Sr₄Ni₃As (strontium nickel arsenide) [Pmm2, no. 25] | HSE06 | volume 26.7 Å³/atom
palmierite-type Nb₂Ba₃O₈ [R3̄m, no. 166] | rSCAN | volume 17.3 Å³/atom; vs lab value: volume = 17.29 Å³/atom (diffraction)
MoO₃ (molybdenum oxide) [Cmcm, no. 63], uniaxial strain ∥ [100]: -1% | r2SCAN+rVV10 | volume 12.1 Å³/atom; vs lab value: unstrained MoO3 (Pnma): volume = 12.69 Å³/atom (diffraction)
Ir21B6Sn2 [Fm-3m], at 20 GPa | PBEsol | volume 12.3 Å³/atom
CuSn₂As₃ (copper tin arsenide) [Cc, no. 9] | PBEsol | volume 25.3 Å³/atom
Ti₆C₅S [C2/m, no. 12], 3 GPa | GFN1-xTB (tight binding) | volume 10.6 Å³/atom
SnB₂VO₆ [R3̄, no. 148], uniaxial strain ∥ [0001]: -2.4% | HSE06 | volume 10.8 Å³/atom
C4H4TlI3N2 [P-1], +0.75% uniaxial strain along [010] | rVV10 | volume 20.3 Å³/atom
Fe₂Ir₅Si (iron iridium silicide) [Pbam, no. 55] | HSE06 (remark: not the ground state) | volume 13.6 Å³/atom
GaIn₄N₂As₃ [Cm, no. 8] | PET-OMAD-S (machine-learned potential) | volume 21.0 Å³/atom
In₃GaAs₄ (indium gallium arsenide) [I4/mmm, no. 139], 1.5 GPa | PET-OMat-S (machine-learned potential) | volume 22.2 Å³/atom
famatinite Cu₃SbS₄, uniaxial strain ∥ [001]: -0.5% | PBEsol | volume 19.0 Å³/atom; vs lab value: unstrained Cu3SbS4 (I-42m): volume = 19.49 Å³/atom (diffraction)